DFT results

rVV10 gives manganese(II) molybdate (MnMoO<sub>4</sub>) [C2/c] (remark: not the ground state) a length of lattice vector a of 6.577 angstrom, a lattice constant b of 11.97 angstrom, a unit-cell edge length c of 4.886 angstrom, a mass density of 4.909 g/cm³, a mean distance to the closest neighbouring atom of 1.865 angstrom and a β (conventional cell) of 130.9 deg. In the lab, MnMoO4 (α, C2/m) shows a density of 4.05 g/cm³ (297 K, pycnometry).
DFT-PBEsol gives Co<sub>3</sub>CuAl<sub>3</sub> [R3m] (under uniaxial strain of +3% in the [0001] direction) (remark: doubtful) a density of electronic states g(E) within roughly 0.2 eV on either side of the Fermi level of 0.712 states/eV per atom, a spin polarisation near the Fermi level of -33.57 %, a maximum atom-resolved spin moment of 1.717 μ_B, an elastic strain energy of 8.412 meV atom⁻¹ and an axial stress under uniaxial loading (tensile positive) of 7.019 GPa.
SevenNet-0 (machine-learned potential) predicts that TaPd<sub>7</sub> [I4/mmm] (+3% equibiaxial strain in (110)) has an elastic strain energy of 17.51 meV atom⁻¹ and an average in-plane normal stress (+ tensile, − compressive) of 5.867 GPa.
DFT (LDA) gives ordered In<sub>0.5</sub>Al<sub>0.5</sub>Te [R3m] (remark: doubtful: it includes the strain energy of another functional's geometry) a formation energy from the elements of -0.27 eV/atom.
RPA@r2SCAN predicts that MoIr [R-3m] has a relative total energy (Pmma phase taken as zero) of 224.4 meV atom⁻¹.
DFT-HSE06 predicts that LiTaS<sub>3</sub> [Pnma] (+2% equibiaxial strain in (010)) has a calculated E<sub>g</sub>^dir of 1.539 eV.
DFT-r2SCAN gives Hg<sub>4</sub>SnSe<sub>2</sub>Te<sub>3</sub> [Imm2] a density of electronic states g(E) within roughly 0.2 eV on either side of the Fermi level of 0.265 states/eV per atom.
SevenNet-l3i5 (machine-learned potential) gives RuTl2Cl2Br4 [C2/m] (remark: without LO-TO splitting) a highest-frequency Γ mode without LO–TO splitting of 317 cm^-1.
DFT-r2SCAN gives Sn<sub>3</sub>CdS<sub>4</sub> [Pm-3m] a density of electronic states g(E) within roughly 0.2 eV on either side of the Fermi level of 0.130 states/eV per atom.
DFT-r2SCAN gives ScCoC [P4<sub>2</sub>/mmc] (alternating spin-up and spin-down (110) planes) (remark: doubtful) a maximum atom-resolved spin moment of 1.250 μ_B.
rev-vdW-DF2 gives rhombohedral graphite (carbon) [R-3m] (under uniaxial strain of -0.75% in the [11-20] direction) an average volume per atom of 8.7 A^3/atom. When unstrained C (R-3m) is measured, the volume is 8.74 Å³/atom (diffraction).
TM gives ZrSb [P2<sub>1</sub>3] an average volume per atom of 22.2 A^3/atom.